{"compound": "SrGeF2I2", "space_group": "R-3m", "method": "rev-vdW-DF2", "density [g/cm³]": 4.734, "mean distance to the nearest neighbour [Å]": 2.813, "lattice constant a [Å]": 4.092, "lattice constant c [Å]": 32.81, "mean distance from the Sr site to its 6 nearest neighbours [Å]": 3.175}
{"compound": "Sr2HfSnO6", "space_group": "P4/mmm", "method": "GGA-PBEsol", "density [g/cm³]": 6.950, "mean distance to the nearest neighbour [Å]": 2.202, "lattice constant a [Å]": 4.090, "lattice constant c [Å]": 8.121, "mean distance from the Sn site to its 4 nearest neighbours [Å]": 2.034}
{"compound": "Ca6AuIn", "space_group": "C2/m", "method": "GGA-PBE", "density [g/cm³]": 3.350, "mean distance to the nearest neighbour [Å]": 3.161, "lattice constant a [Å]": 12.55, "lattice constant b [Å]": 5.695, "lattice constant c [Å]": 8.075, "β of the conventional cell [°]": 108.5}
{"compound": "BaZrO3", "space_group": "I4/m", "method": "r²SCAN", "density [g/cm³]": 5.312, "mean distance to the nearest neighbour [Å]": 2.096, "lattice constant a [Å]": 13.10, "lattice constant c [Å]": 4.029, "mean distance from the Zr site to its 4 nearest neighbours [Å]": 2.029, "experiment": "BaZrO3 (Pm-3m): density 6.26 g/cm³ (pycnometry)"}
{"compound": "Sn3O", "space_group": "P312", "method": "GGA-PBEsol", "density [g/cm³]": 6.925, "mean distance to the nearest neighbour [Å]": 2.490, "lattice constant a [Å]": 6.142, "lattice constant c [Å]": 16.39, "mean distance from the Sn site to its 2 nearest neighbours [Å]": 2.591}
{"compound": "Cd5SSe2Te2", "space_group": "Imm2", "method": "GGA-PBEsol", "density [g/cm³]": 7.034, "mean distance to the nearest neighbour [Å]": 2.789, "lattice constant a [Å]": 4.018, "lattice constant b [Å]": 5.785, "lattice constant c [Å]": 20.46, "mean distance from the Cd site to its 6 nearest neighbours [Å]": 2.881}
{"compound": "Nb2Al2CN3", "space_group": "Cmmm", "method": "GGA-PBEsol", "density [g/cm³]": 6.144, "mean distance to the nearest neighbour [Å]": 2.112, "lattice constant a [Å]": 6.012, "lattice constant b [Å]": 8.807, "lattice constant c [Å]": 3.000, "mean distance from the Al site to its 6 nearest neighbours [Å]": 2.150}
{"compound": "LiGaSe2", "space_group": "Ima2", "method": "GGA-PBEsol", "density [g/cm³]": 4.240, "mean distance to the nearest neighbour [Å]": 2.393, "lattice constant a [Å]": 8.057, "lattice constant b [Å]": 8.153, "lattice constant c [Å]": 11.19, "experiment": "LiGaSe2 (Pna21): density 4.24 g/cm³ (single crystal, calculated from X-ray cell)"}
{"compound": "CdZn2O3", "space_group": "I-4m2", "method": "GGA-PBEsol", "density [g/cm³]": 6.116, "mean distance to the nearest neighbour [Å]": 2.015, "lattice constant a [Å]": 3.317, "lattice constant c [Å]": 14.37, "mean distance from the Cd site to its 4 nearest neighbours [Å]": 2.187}
{"compound": "SiWO5", "space_group": "Pm", "method": "GGA-PBEsol", "density [g/cm³]": 5.132, "mean distance to the nearest neighbour [Å]": 1.737, "lattice constant a [Å]": 4.982, "lattice constant b [Å]": 3.254, "lattice constant c [Å]": 6.314, "β of the conventional cell [°]": 112.7}
{"compound": "IrNi3", "space_group": "Pmm2", "method": "GGA-PBEsol", "density [g/cm³]": 13.29, "mean distance to the nearest neighbour [Å]": 2.505, "lattice constant a [Å]": 2.577, "lattice constant b [Å]": 4.110, "lattice constant c [Å]": 4.345, "mean distance from the Ni site to its 12 nearest neighbours [Å]": 2.533}
{"compound": "MgCl2", "space_group": "Pmma", "method": "PBE+D3(BJ)", "density [g/cm³]": 2.323, "mean distance to the nearest neighbour [Å]": 2.450, "lattice constant a [Å]": 6.211, "lattice constant b [Å]": 3.591, "lattice constant c [Å]": 6.102, "shortest distance from Mg to another atom [Å]": 2.364, "experiment": "MgCl2 (hexagonal, R-3m): density 2320 kg/m³ (298 K)"}
{"compound": "Sc2InGaS6", "space_group": "P-6m2", "method": "GGA-PBEsol", "density [g/cm³]": 3.591, "mean distance to the nearest neighbour [Å]": 2.484, "lattice constant a [Å]": 4.065, "lattice constant c [Å]": 15.09, "mean distance from the S site to its first shell of neighbours [Å]": 2.514}
{"compound": "HfRuN2", "space_group": "P-6m2", "method": "GGA-PBEsol", "density [g/cm³]": 11.99, "mean distance to the nearest neighbour [Å]": 2.197, "lattice constant a [Å]": 3.092, "lattice constant c [Å]": 5.148, "mean distance from the Ru site to its 6 nearest neighbours [Å]": 2.193}
{"compound": "NaGaSSe", "space_group": "R3m", "method": "PBE+D3(BJ)", "density [g/cm³]": 3.600, "mean distance to the nearest neighbour [Å]": 2.606, "lattice constant a [Å]": 3.555, "lattice constant c [Å]": 25.76, "mean distance from the Na site to its 4 nearest neighbours [Å]": 2.882}
{"compound": "NbWSi4", "space_group": "Cmmm", "method": "r²SCAN", "density [g/cm³]": 7.704, "mean distance to the nearest neighbour [Å]": 2.649, "lattice constant a [Å]": 4.585, "lattice constant b [Å]": 7.980, "lattice constant c [Å]": 4.584, "mean distance from the Nb site to its 10 nearest neighbours [Å]": 2.652}
{"compound": "Al2SeS", "space_group": "Pmn21", "method": "GGA-PBEsol", "density [g/cm³]": 2.826, "mean distance to the nearest neighbour [Å]": 2.368, "lattice constant a [Å]": 3.697, "lattice constant b [Å]": 9.403, "lattice constant c [Å]": 5.579, "mean distance from the Al site to its 4 nearest neighbours [Å]": 2.426}
{"compound": "La2RuAlO6", "space_group": "P4/mmm", "method": "GGA-PBEsol", "density [g/cm³]": 7.297, "mean distance to the nearest neighbour [Å]": 2.057, "lattice constant a [Å]": 3.853, "lattice constant c [Å]": 7.693, "mean distance from the Ru site to its 6 nearest neighbours [Å]": 1.953}
{"compound": "CuF2", "space_group": "P42/mnm", "method": "GGA-PBEsol", "density [g/cm³]": 5.032, "mean distance to the nearest neighbour [Å]": 1.945, "lattice constant a [Å]": 4.640, "lattice constant c [Å]": 3.113, "mean distance from the Cu site to its 6 nearest neighbours [Å]": 2.016, "experiment": "CuF2 (P21/c): density 4.85 g/cm³"}
{"compound": "cubic CsCaBr3", "method": "GGA-PBE", "density [g/cm³]": 3.564, "mean distance to the nearest neighbour [Å]": 3.125, "lattice constant a [Å]": 5.772, "mean distance from the Ca site to its 6 nearest neighbours [Å]": 2.886, "experiment": "a = 5.69 Å; CsCaBr3 (Pm-3m): density 3.72 g/cm³ (Eu2+-doped)"}
{"compound": "antiperovskite Ca3SnO", "space_group": "Pm-3m", "method": "GGA-PBE", "density [g/cm³]": 3.713, "mean distance to the nearest neighbour [Å]": 2.625, "lattice constant a [Å]": 4.849, "mean distance from the Ca site to its 2 nearest neighbours [Å]": 2.424, "experiment": "a = 4.83 Å (cubic antiperovskite)"}
{"compound": "YAlO3", "space_group": "I4/mcm", "system": "at p = 2 GPa", "method": "GGA-PBEsol", "density [g/cm³]": 5.501, "mean distance to the nearest neighbour [Å]": 1.955, "shortest distance from Al to another atom [Å]": 1.851, "experiment": "YAlO3 (perovskite, Pnma) at ambient pressure: density 5.35 g/cm³ (from unit-cell volume)"}
{"compound": "Sr2LaTaO6", "space_group": "P4/mmm", "method": "GGA-PBE", "density [g/cm³]": 5.961, "mean distance to the nearest neighbour [Å]": 2.264, "lattice constant a [Å]": 4.347, "lattice constant c [Å]": 8.714, "mean distance from the La site to its 6 nearest neighbours [Å]": 2.263}
{"compound": "Pb4SeTe3", "space_group": "R3m", "method": "GGA-PBEsol", "density [g/cm³]": 6.435, "mean distance to the nearest neighbour [Å]": 2.980, "lattice constant a [Å]": 4.365, "lattice constant c [Å]": 60.56, "mean distance from the Pb site to its 4 nearest neighbours [Å]": 3.100}